Calculated properties

Compound & Symmetry & Case & Functional & Volume [Å3/atom] & measured \\
\hline
Ni3Ga & Pm-3m & - & r²SCAN & 11.1 & - \\
Y₃₅BiMo₆O₇₂ & P1, #1 & - & r²SCAN & 13.5 & - \\
HfPd₈ & I4/mmm, #139 & - & r²SCAN & 15.3 & - \\
DyCr₄Al₈ & I4/mmm, #139 & - & r²SCAN+rVV10 & 16.1 & - \\
Zr₈In₄CN₃ & P3̄m1, #164 & - & r²SCAN & 17.7 & - \\
GaPb₂Sb & I4̄2d, #122 & - & GGA-PBEsol & 35.0 & - \\
Ta₄Cu₃ & P6/mmm, #191 & - & r²SCAN & 15.1 & - \\
NiPt₁₅Si₈ & I4̄m2, #119 & - & r²SCAN & 15.3 & - \\
Ta12Al8C3P & R32 & no spin & r²SCAN & 15.2 & - \\
BaZnSb₂ & P4/nmm, #129 & - & r²SCAN+rVV10 & 29.7 & - \\
B2Te3 & Imm2 & no spin & r²SCAN+rVV10 & 22.4 & - \\
low-pressure magnesium boronitride & - & - & r²SCAN+rVV10 & 12.3 & volume 12.46 Å³/atom (diffraction) \\
Y₈ZnNi₃F₃₂ & C2/m, #12 & - & r²SCAN+U & 13.0 & - \\
Ca₃ZnZr₄(AsO₄)₈ & I4̄2m, #121 & - & B3LYP & 12.4 & - \\
Pt₃₂O & Pm3̄m, #221 & non-spin-polarized & r²SCAN & 15.2 & - \\
GdGaO3 & Pnma & - & PBE0 & 11.2 & - \\
2H-vanadium(IV) selenide & P6₃/mmc, #194 & - & r²SCAN+rVV10 & 20.5 & - \\
La₂SnSe & I4₁/amd, #141 & - & r²SCAN+rVV10 & 32.0 & - \\
K₃Ca₂RuO₆ & C2/m, #12 & - & r²SCAN & 14.6 & - \\
Zr₃CuGa₃ & Cmcm, #63 & - & r²SCAN & 18.0 & - \\
Pd2BiPo & P-6m2 & - & r²SCAN+rVV10 & 22.7 & - \\
Li₉V₂₁O₄₀ & I4̄, #82 & - & r²SCAN+U & 10.2 & - \\
MgSc₂Te₄ & C2/m, #12 & - & r²SCAN+rVV10 & 28.8 & - \\
Li₃Ag₃Sn & R3m, #160 & - & r²SCAN+rVV10 & 16.6 & - \\
Ba₂₄Te₁₅SO₇₂ & P3m1, #156 & - & r²SCAN & 15.2 & - \\
HgZnO₂ & C2/c, #15 & - & r²SCAN & 14.1 & - \\
Sc₃Se₂S & Immm, #71 & - & r²SCAN+rVV10 & 19.3 & - \\
GdBiSe3 & Pnma & - & r²SCAN+rVV10 & 26.6 & - \\
Sc₅S₇ & C2/m, #12 & - & r²SCAN & 19.3 & - \\
copper magnesium tin selenide & I4̄, #82 & - & r²SCAN & 24.0 & - \\
kesterite AgCuZnSnSe₄ & - & - & r²SCAN+rVV10 & 24.3 & - \\
CaMnC & P4₂/nnm, #134 & - & r²SCAN & 17.5 & - \\